Computed values

ordered Mg0.5Zn0.5O [#156] was studied in vdW-DF-cx, where its volume equals 12.2 Å³/atom. Within SevenNet-0 (machine-learned potential), ThTi2O6 [C2/c] is found to have a volume of 12.4 Å³/atom. Experimentally, ThTi2O6 (C2/c) has a volume of 12.07 Å³/atom (diffraction).